At the DFT-PBEsol level, MgCdZnO3 (P3m1) shows a C33 of 285.1 GPa and a C44 of 61.24 GPa.
Experiment gives B2 C2 Y1 (P4/mbm) a Debye temperature of 680 K (polycrystal, calorimetric, T^3 term of the heat capacity). According to DFT-PBEsol, B2 C2 Y1 (P4/mbm) has a C33 of 227.5 GPa, a C44 of 94.72 GPa, a Poisson's ratio (Hill) of 0.212, a longitudinal sound velocity v_l (polycrystalline) of 8.999 km s⁻¹, a transverse wave speed c_T in a polycrystalline solid of 5.442 km s⁻¹ and an elastic Debye temperature θ_D of 832.1 K.
When C1 Hf1 N1 Ti1 (alloy, Fm-3m) is measured, the Poisson's ratio is 0.21 (sound velocity). According to DFT-PBEsol, C1 Hf1 N1 Ti1 (P4mm) has a C33 of 558.8 GPa, a C44 of 179.8 GPa and a Poisson's ratio (Hill) of 0.203.
According to DFT-PBEsol, Sn2GeSeTe2 (P3m1) has a C33 of 56.93 GPa, a C44 of 38.78 GPa, a Poisson's ratio (Hill) of 0.236, a longitudinal sound velocity v_l (polycrystalline) of 3.571 km s⁻¹, a transverse wave speed c_T in a polycrystalline solid of 2.098 km s⁻¹ and an elastic Debye temperature θ_D of 228.8 K.
At the DFT-PBE level, Be3 S1 Te3 Zn1 (R3m) shows a C33 of 120.8 GPa and a C44 of 33.79 GPa.
According to revPBE, O1 S1 Zn2 (P4/mmm) has a C33 of 195.9 GPa, a C44 of 54.87 GPa, a Poisson's ratio (Hill) of 0.271, a longitudinal sound velocity v_l (polycrystalline) of 5.910 km s⁻¹, a transverse wave speed c_T in a polycrystalline solid of 3.311 km s⁻¹ and an elastic Debye temperature θ_D of 455.3 K.
According to DFT-PBEsol, Hf1 N3 Ti2 (I4/mmm) has a C33 of 582.3 GPa, a C44 of 144.2 GPa, a Poisson's ratio (Hill) of 0.237, a longitudinal sound velocity v_l (polycrystalline) of 7.819 km s⁻¹, a transverse wave speed c_T in a polycrystalline solid of 4.590 km s⁻¹ and an elastic Debye temperature θ_D of 700.3 K.
At the DFT-PBEsol level, Mo3 N4 W1 (P-6m2) shows a C33 of 809.3 GPa and a C44 of 243.9 GPa.
At the DFT-PBE level, Al2 Cu1 Ni1 (P4/mmm) shows a C33 of 168.1 GPa, a C44 of 106.4 GPa and a Poisson's ratio (Hill) of 0.302.
According to DFT-PBEsol, Al2 Mn1 Mo3 (P4mm) has a C33 of 278.5 GPa, a C44 of 94.08 GPa, a Poisson's ratio (Hill) of 0.290, a longitudinal sound velocity v_l (polycrystalline) of 6.588 km s⁻¹, a transverse wave speed c_T in a polycrystalline solid of 3.584 km s⁻¹ and an elastic Debye temperature θ_D of 490.8 K.
According to DFT-PBE, Cd1 Ge2 O6 Zn1 (R3) has a C33 of 102.8 GPa, a C44 of 19.58 GPa, a max. Γ phonon freq. (computed cell) of 650.5 cm⁻¹, a Poisson's ratio (Hill) of 0.307, a longitudinal sound velocity v_l (polycrystalline) of 4.982 km s⁻¹ and a transverse wave speed c_T in a polycrystalline solid of 2.629 km s⁻¹.
At the DFT-PBEsol level, Al4 Li5 (P-3m1) shows a C33 of 106.0 GPa and a C44 of 34.40 GPa.
At the DFT-PBE level, In5GaP5Sb (P3m1) shows a C33 of 112.0 GPa, a C44 of 24.85 GPa, a Poisson's ratio (Hill) of 0.275 and an estimated Vickers hardness (empirical correlation) of 4.410 GPa.
At the DFT-PBEsol level, Hf1 Te8 W1 (P422) shows a C33 of 82.46 GPa and a C44 of 12.05 GPa.
At the PBE+D3(BJ) level, Mo2 S1 Se6 Te1 W2 (P3m1) shows a C33 of 66.94 GPa, a C44 of 22.76 GPa, a max. Γ phonon freq. (computed cell) of 426.9 cm⁻¹ and a Poisson's ratio (Hill) of 0.196.
At the DFT-PBE level, zinc germanium dinitride (R3m) shows a C33 of 288.2 GPa and a C44 of 67.73 GPa.